Simulation summary

| Compound | Space group | Case | experiment | Theory | Remark | Result |
|---|---|---|---|---|---|---|
| trigonal ordered In0.75Ga0.25Te0.5Se0.5 | P3m1 | - | - | PBE+D3(BJ) | - | formation energy per atom -0.4 eV atom⁻¹ |
| tetragonal BInSb2 | P-4m2 | - | - | PBEsol | - | bulk modulus B 62 GPa |
| orthorhombic MoSi6W2 | Fmmm | - | - | LAK | doubtful: it includes the strain energy of another functional's geometry | formation energy per atom -0.3 eV atom⁻¹ |
| rhombohedral ordered Mg0.4Zn0.6O | R3m | - | - | MACE-MPA-0 (machine-learned potential) | - | cell volume per atom 12 Å3/atom |
| face-centered cubic Au | - | - | volume 16.96 Å³/atom (diffraction) | r²SCAN | - | cell volume per atom 18 Å3/atom |
| tetragonal Cs2O12SrV4 | P4/mmm | - | - | PBEsol | - | computed VBM–CBM gap 2.6 eV |
| tetragonal ordered Sr0.5Ca0.5HfO3 | P4/mmm | fixed SrPbHf2O6 cell | - | HSE06@PBE | - | computed smallest direct gap 5.875 eV |
| wurtzite GaN | P63mc | biaxial ε∥ = -0.75%, (0001) plane | unstrained GaN (P63mc): highest zone-centre phonon 692 cm⁻¹ (300 K, inelastic x-ray scattering) | GFN1-xTB (tight binding) | without LO-TO splitting | highest Γ-point phonon frequency 464 1/cm |
| orthorhombic InSe4V | Pmn21 | biaxial ε∥ = +1.6%, (001) plane | - | PBE+D3(BJ) | - | E_strained − E_unstrained 3.284 meV/atom; mean biaxial stress (tension positive) 1.555 GPa |
| Bi2Te | P-3m1 | +1.5% biaxial strain in the (0001) plane, other dimensions held | - | PBE+D3 | - | E_strained − E_unstrained 4.050 meV/atom; mean biaxial stress (tension positive) 1.241 GPa |
| monoclinic ordered TiW0.5Mo0.5C2 | C2/m | biaxial ε∥ = +1%, (001) plane | - | PBE | - | cell volume per atom 10 Å3/atom |
| periclase (MgO) | - | biaxial ε∥ = -1.6%, (001) plane | - | r²SCAN | - | effective mass of electrons 0.35 m_0 |